First-principles data

Crystal  Space group  System  Theory  Remark  Volume per atom [Å3/atom]  measured
AsNaS2  R-3m  pressurized to 4.5 GPa  PBE+D3  -  18.7  AsNaS2 (P21/c) at ambient pressure: volume 23.00 Å³/atom (diffraction)
LiAlGe  F-43m  -  MACE-MPA-0 (machine-learned potential)  -  17.9  volume 17.81 Å³/atom (293 K, diffraction)
CHf2In MAX phase  -  +2.4% uniaxial strain parallel to [1-100]  SevenNet-0 (machine-learned potential)  -  18.0  -
Al2NP  P-6m2  -  PBE+D3(BJ)  -  19.2  -
strontium titanium oxide SrTiO3  Imma  ε_biax = -2.4% in the (001) plane  rigid-ion Morse (force field)  doubtful  11.7  unstrained SrTiO3 (Pm-3m): volume 11.91 Å³/atom (diffraction)
SSeW  R3m  ε_biax = +1.5% in the (0001) plane  PBE+D3(BJ)  -  18.9  -
As3Ga3N4Sb2  P3m1  pressurized to 2 GPa  r2SCAN+rVV10  -  16.5  -
ordered Ba0.5Sr0.5Zr0.5Ti0.5O3  Pmmm  -  LDA  -  13.0  -
B2 RuTi  Pm-3m  -  PBE  -  14.6  volume 14.42 Å³/atom (diffraction)
N8SiTi5  F-43m  ε_biax = +2% in the (001) plane  GFN1-xTB (tight binding)  -  9.3  -
ordered Sn0.75Ge0.25O  C2/m  -  rev-vdW-DF2  -  17.2  -
AgAl intermetallic  Cmmm  pressurized to 10 GPa  r2SCAN  -  15.4  AgAl (R-3m) at ambient pressure: volume 17.18 Å³/atom (diffraction)
InGa2Al2As5  I-4m2  -  SevenNet-l3i5 (machine-learned potential)  -  24.9  -
WMoO6  P4cc  -  PBE  -  13.8  -
gadolinium tungsten carbide GdWC4  Pbam  -  PBE+U  -  11.0  -
ordered Si2.5Ge0.5C2  Imm2  -  r2SCAN  -  11.9  -